With HSE, we obtain for Er₂SiO₄Se in Pbcm (remark: 4f levels left out) a calculated electronic band gap of 3.72 eV. With HSE06+D3, we obtain for Sb₈Se₃S₉ in P1̄ a calculated electronic band gap of 1.63 eV. With HSE, we obtain for NaTaO₂ in P6₃/mmc a calculated electronic band gap of 2.35 eV. With r²SCAN, we obtain for Y₂AgSi₃ in P6̄m2 a calculated electronic band gap of 0.00 eV. With HSE06+D3, we obtain for iodine(I) bromide in Cmcm a calculated electronic band gap of 2.43 eV. Calculations on Cu₅MgGe₂O₈ in C2/m with HSE yield a calculated electronic band gap of 2.20 eV. Calculations on CsNaY₃(O₂)F₉ in P6̄m2 with HSE yield a calculated electronic band gap of 6.60 eV. With DD-r²SCANH with spin-orbit coupling, we obtain for MgCd₂P₂ in P3̄m1 a calculated electronic band gap of 1.08 eV. Calculations on BeTe in F-43m with G0W0 with spin-orbit coupling yield a calculated electronic band gap of 2.93 eV. When it is measured, the band gap is 2.8 eV (indirect). With r²SCAN+rVV10, we obtain for AgBiTe2 in R-3m a calculated electronic band gap of 0.00 eV. In experiments on AgBiTe2 (rocksalt (B1), Fm-3m), the band gap is 0.3 eV. Calculations on Be₂ClF₇ in Cc with HSE yield a calculated electronic band gap of 5.81 eV. With r²SCAN, we obtain for AgNiCoO4 in Pnma a calculated electronic band gap of 0.23 eV. With HSE, we obtain for pyrite-type MgTe2 in Pa-3 a calculated electronic band gap of 1.89 eV. Calculations on Cs₄Te₃O₉ in C2 with HSE yield a calculated electronic band gap of 3.65 eV. With HSE, we obtain for PbYBiZrO₆ in Pc a calculated electronic band gap of 2.77 eV. Calculations on α-Ga₄GeO₈ with HSE yield a calculated electronic band gap of 4.25 eV. With HSE, we obtain for BaCuScTeSe2 in Cmcm a calculated electronic band gap of 1.07 eV. Calculations on Cu6Be7 in R-3m with r²SCAN yield a calculated electronic band gap of 0.00 eV. Calculations on YBeB in P6̄m2 with r²SCAN yield a calculated electronic band gap of 0.00 eV. Calculations on VBO₄ in P4̄3n with HSE yield a calculated electronic band gap of 4.45 eV. With HSE, we obtain for RuSi in F-43m a calculated electronic band gap of 0.50 eV. When RuSi (P213) is measured, the band gap is 0.31 eV (activated resistivity). With HSE, we obtain for Sr₄La₄Al₇ReO₂₄ in P4̄3m a calculated electronic band gap of 1.93 eV. Calculations on TlCaF₃ in R3c with r²SCAN yield a calculated electronic band gap of 4.93 eV. Calculations on W₄MoReO₁₆F₂ in C2/m with r²SCAN yield a calculated electronic band gap of 0.00 eV. Calculations on Cu₂MgTe₂ in P3̄m1 with HSE06 with spin-orbit coupling yield a calculated electronic band gap of 0.74 eV. Calculations on TiAl₇ in P4/mmm with r²SCAN yield a calculated electronic band gap of 0.00 eV. With HSE, we obtain for radium telluride in Fm3̄m a calculated electronic band gap of 2.55 eV. With r²SCAN+rVV10, we obtain for Na₂B₁₄P₂O₅N₁₄H₂ in P1̄ a calculated electronic band gap of 4.92 eV. With HSE, we obtain for Mg₂Si₅O₁₂ in P2/c a calculated electronic band gap of 6.96 eV. Calculations on InSi2P in Pmm2 with r²SCAN+rVV10 yield a calculated electronic band gap of 0.85 eV. With G0W0 with spin-orbit coupling, we obtain for thortveitite-type magnesium diarsenate a calculated electronic band gap of 6.94 eV. With HSE, we obtain for MgAl₂Se₄ in R3̄m a calculated electronic band gap of 2.05 eV.